Q: What does r2SCAN give for FeNi₉Ga₂ [P4/mmm]?
A: The density is 9.10 g/cm³, the energy above competing phases is -1 meV/atom, the cohesive energy is 4.58 eV/atom and the states at Fermi level is 0.46 per eV per atom.

Task: estimate the HSE06 result for CsMgCl₃ [P6₃/mmc].
Answer: calculated band gap 6.80 eV
As measured, it has a band gap of 8.5 eV.

Task: estimate the r2SCAN result for LaCo₃SiB [P6/mmm].
Answer: largest atomic moment 0.31 μB, magnetisation 0.00 T, size of the spin polarisation at Fermi level 0.00 % and lead of parallel spins over the best other order -7 meV per magnetic atom

Q: What does r2SCAN give for Li₄MgGe [P3̄m1] (remark: the magnetic order is undecided)?
A: The largest atomic moment is 0.05 μB, the magnetisation is 0.04 T and the size of the spin polarisation at Fermi level is 28 %.

Q: What does anisotropic Eliashberg theory in PBEsol give for Zr₂NiAl₃ [R3̄m]?
A: The superconducting temperature by anisotropic Eliashberg theory is 0.4 K.

Q: What does HSE06 give for BiIn2Se4I [Pnma]?
A: The calculated least direct gap is 2.19 eV.

Q: What does r2SCAN give for the (101̄0) GaTi₃N₂ surface [P6₃/mmc]?
A: The surface energy is 1.69 J/m2.

Q: What does r2SCAN give for the (010) KTlSe₃ surface [P2₁/c]?
A: The surface energy is 0.14 J/m2.

Q: What does r2SCAN+rVV10 give for V2O3(SO4)2 [C2/c]?
A: The formation energy is -1.90 eV/atom.

Q: What does r2SCAN+rVV10 give for the (102) surface of NdMgAsO [P4/nmm] (remark: 4f levels left out)?
A: The ionization potential is 3.92 eV.

Task: estimate the r2SCAN result for NbV₂C [Cmcm].
Answer: magnetic moment 0.00 μB/atom

Q: What does r2SCAN give for Sc(CH₃PO₃)F·H₂O [P2₁2₁2₁]?
A: The shear modulus is 25 GPa and the Young's modulus is 55 GPa.

Q: What does r2SCAN+rVV10 give for the (102̄) C₁₈H₁₀O₃NSF₅ surface [P2₁]?
A: The surface energy is 0.13 J/m2.

Q: What does r2SCAN give for CeO [Fm3̄m] (spin-restricted)?
A: The volume is 15.3 Å³/atom.

Task: estimate the r2SCAN result for Ti₃WN₄ [P4mm] (spin-restricted).
Answer: density 8.27 g/cm³, cohesive energy 6.60 eV/atom and states at Fermi level 0.42 per eV per atom

Task: estimate the r2SCAN result for VWO₄ [Pbcn].
Answer: density 7.87 g/cm³, energy above competing phases 37 meV/atom, cohesive energy 6.41 eV/atom and states at Fermi level 0.32 per eV per atom

Task: estimate the r2SCAN result for the (01-12) surface of K2LiAlH6 [R-3m].
Answer: surface energy 0.35 J/m2

Task: estimate the r2SCAN result for Ca₂GaSbN₄ [P2₁].
Answer: density 4.75 g/cm³ and cohesive energy 4.22 eV/atom

Q: What does r2SCAN+rVV10 give for the (203̄) GeI₂Br₂ surface [C2/c]?
A: The surface energy is 0.12 J/m2.

Q: What does r2SCAN+rVV10 give for MgGa₂S₄ [I4̄]?
A: The magnetic moment is 0.00 μB/atom.

Task: estimate the r2SCAN result for Cu₂AlBS₄ [I4̄].
Answer: formation energy -0.70 eV/atom

Q: What does r2SCAN+rVV10 give for Hg₃BeTe₄ [P4̄3m]?
A: The magnetic moment is 0.00 μB/atom.

Q: What does r2SCAN give for the (311) HfMnFe₄ surface [F4̄3m]?
A: The surface energy is 2.28 J/m2.

Task: estimate the r2SCAN+U result for NiV₂Te₂O₁₀ [P1̄].
Answer: density 5.35 g/cm³ and energy above competing phases -9 meV/atom